First-principles data

intermetallic Ag2Cu7 [No. 12], neutral vacant Cu site (Va_Cu) (next to 3 Ag and 9 Cu), in the silver-rich limit, using a cell of 27 atoms by MACE-MPA-0 (machine-learned potential) => ΔE_f 0.97 eV
intermetallic Au4Cu2Zn3 [No. 12] by r²SCAN => volume 15.0 Å³ per atom
rubidium tetrabromoaurate(III) (RbAuBr4) [No. 14], (001) surface plane, 8.7 Å thick film by HSE06 => electron affinity χ 4.93 eV
Hg4Sr3ZnO8 [R-3m] by r²SCAN+D3(BJ) => formation energy from the elements -1.59 eV per atom
intermetallic ZrAgAl [No. 189], (10-10) surface plane, 17.6 Å thick film by r²SCAN => work function 3.70 eV
ruthenium palladium arsenide RuPdAs [No. 216], (110) surface plane, 6.1 Å thick film by LDA => DOS within ~0.2 eV of E_F 0.995 states/eV per atom
zirconium niobium carbide Zr2Nb2C3 [No. 166] by HSE06 => theoretical band gap 0.00 eV
titanium ruthenium silicide TiRu2Si [No. 225], (110) surface plane, 6.3 Å thick film by PBEsol => theoretical band gap 0.00 eV; vs measured: bulk TiRu2Si (Fm-3m): band gap = 0.24 eV (polycrystal)
WNi7 [P-6m2], Pd substituting for Ni (site 3 of 3), 1 in 21 by r²SCAN+rVV10 (remark: doubtful: a missing or small moment may come from starting with too little spin, or none) => ΔE_sub 0.25 eV
ScGe2TaO8 [I-4], neutral Ge vacancy (site 2 of 2), 24-atom cell, from the pure elements by PBEsol => ΔE_f 11.04 eV
Sn3Si4C3 [No. 8], neutral vacant Si site (Va_Si) (next to 3 Si), supercell of 30 atoms by HISS => DOS within ~0.4 eV of E_F 0.144 states/eV per atom
calcium gallium germanide Ca2Ga7Ge [No. 115] by HSE06 => DOS within ~0.4 eV of E_F 0.216 states/eV per atom